First-principles data

| crystal | symmetry | system | theory | remark | result | lab value |
|---|---|---|---|---|---|---|
| zinc-blende AlAs | F4̄3m | - | PBE+D3(BJ) | - | atomic volume 22.8 A^3/atom | volume = 22.67 Å³/atom (diffraction) |
| GaAlNAs | P3m1 | (112̄0) face, film 10.6 angstroms in thickness | PET-OMat-S (machine-learned potential) | - | surface energy -0.23 J/m2 | - |
| ordered Cd₀.₅Zn₀.₅S₀.₅Se₀.₅ | R3m | (112̄0) face, film 10.0 angstroms in thickness | DFT-PBEsol | - | ⟨dNN⟩ 2.388 angstrom; extent of the slab's atomic coordinates along the surface normal 8.864 angstrom; closest atom–atom distance 2.280 angstrom | - |
| CdHgSTe | P3m1 | (11-20) surface, 6.7 Å film | DFT-PBE | - | ionization potential 5.59 eV | - |
| ordered TiCoSb₀.₂₅As₀.₇₅ | P4̄3m | - | DFT-PBE | - | compression modulus 155 GPa | - |
| HfZrTi2VN5 | Imm2 | - | vdW-DF-cx | - | magnetization M 0.05 μ_B/atom | - |
| MgInAlO₄ | Imma | - | DFT-PBEsol | - | computed largest energy gap near the Fermi level 2.633 eV; computed E_gap (HOMO-LUMO) 2.633 eV | - |
| In₂CTe | R3m | - | DFT-PBE | doubtful | elastic stiffness coefficient c44 9.65 GPa; ν_VRH 0.308; polycrystalline longitudinal elastic wave velocity vl 3.455 km s⁻¹; transverse acoustic velocity vT in polycrystalline form 1.818 km s⁻¹; Debye temperature from elastic constants 205.2 K | - |
| In2SeS | R3m | sheet, 1 layer | PBE+D3(BJ) | doubtful | EA 4.37 eV | - |
| CdCl₂ | R3̄m | two-dimensional crystal, layer count 5 | PBE0@PBE | - | computed bandgap energy 5.62 eV | bulk CdCl2 (R-3m): band gap = 6.4 eV (single crystal, near-normal-incidence reflectance) |
| B2 CsBr | - | (110) face, film 9.0 angstroms in thickness | DFT-PBEsol | - | ionization potential 5.20 eV | CsBr (Pm-3m): ionisation energy = 7.29 eV (photoelectric threshold) |
| triclinic KIO3 | P1 | Si substituting for I (site 4 of 4), 12.5% Si | DFT-PBE | doubtful: the moment doesn't fit the electron count, so bands are partly filled on this k-mesh | net spin magnetic moment per cell 0.750 Bohr magnetons; largest local spin magnetic moment μ_spin 0.124 Bohr magnetons | - |
| phosgenite-type Pb₂CO₃Br₂ | - | tellurium substitutional on bromine (13-fold site), 1/8 substitution | DFT-PBEsol | - | a-axis lattice constant 8.292 angstrom; c-axis lattice parameter 9.103 angstrom; avg. dopant–NN distance (13 neighbors) 3.542 angstrom; relative change in volume per atom 0.886 % | - |
| CdCl2-type CdBr₂ | - | two-dimensional crystal, layer count 3 | r2SCAN+D4 | - | EA 3.99 eV | - |
| Ti3NbN4 | Cmmm | - | vdW-DF-cx | - | DOS near EF (about ±0.4 eV) 0.434 states/eV per atom | - |
| AgSc | - | (110) thin film, ≈7-Å-thick layer | DFT-r2SCAN | - | workfunction 3.60 eV | - |